First-principles data

When SrPt4As6 (C2/c) is measured, a = 8.582 Å (X-ray diffraction, on the paper's own axes). r²SCAN gives SrPt4As6 (C2/c) a lattice parameter along the a axis of 8.640 Å, a b lattice parameter of 8.371 Å and a c of 12.04 Å.
r²SCAN predicts that RhIn4 (P2/m, No. 10) has a lattice parameter along the a axis of 4.518 Å, a b lattice parameter of 4.518 Å and a c of 5.946 Å.
r²SCAN gives Ga substituting for In in In (I4/mmm) (1 in 32) (remark: doubtful: the k-mesh, or the interpolation on it, may be too coarse) a lattice parameter along the a axis of 3.201 Å and a c of 5.077 Å.
r²SCAN gives Cu3VS2Te2 (Cmm2) a lattice parameter along the a axis of 7.798 Å, a b lattice parameter of 8.203 Å and a c of 5.620 Å.